Simulation summary

SnSiO4 [C2], +0.75% strain applied along the [010] axis
functional: MACE-MPA-0 (machine-learned potential)
volume: 18.8 Å³/atom

MnRuCo2Si2 [P-3m1]
functional: DFT-PBE
N(E) within ~0.2 eV of EF: 0.399 states/eV per atom
near-EF spin polarization: 87.32 %
maximum local spin moment: 2.951 Bohr magnetons

ZnSiN2 [P-6m2]
functional: DFT (LDA)
volume: 11.2 Å³/atom

In2AlN3 [Cmc21], -2% strain applied along the [010] axis
functional: RPBE
volume: 14.3 Å³/atom

LaO [R3m], fixed GdO cell
functional: DFT-PBE
remark: doubtful
N(E) within ~0.4 eV of EF: 1.334 states/eV per atom

In2GaAl2P5 [R3m], under biaxial strain of -0.5% in the (10-10) plane
functional: PET-MAD-S 1.6+D3(BJ) (machine-learned potential)
volume: 22.0 Å³/atom

ZrCrN2 [P4/mmm]
functional: DFT-PBE
compression modulus: 226 GPa

Ta3W2Cr3N4 [P4mm], under biaxial strain of +2.4% in the (001) plane
functional: DFT-PBE
volume: 11.8 Å³/atom

MnSbSe2I [C2/m], spins antiparallel between neighbouring (001) planes
functional: DFT (LDA)
volume: 25.2 Å³/atom
observed: MnSbSe2I (C2/m): volume 27.15 Å³/atom (153 K, diffraction)

rock-salt CaS [Fm-3m], +2% strain applied along the [001] axis
functional: GW (G₀W₀@LDA)
computed energy gap: 4.29 eV
observed: unstrained CaS (Fm-3m): band gap 4.4 eV (indirect)

rock-salt YS
functional: DFT (LDA)
remark: without LO-TO splitting
ω_max(Γ): 310 cm-1

Co2PtPd [I4/mmm]
functional: DFT-PBE
ρ: 13.01 g/cm^3
mean nearest-neighbor separation: 2.658 Å
lattice parameter along the a axis: 3.790 Å
c-axis length: 7.453 Å
mean distance between the cobalt site and the 12 closest atoms: 2.665 Å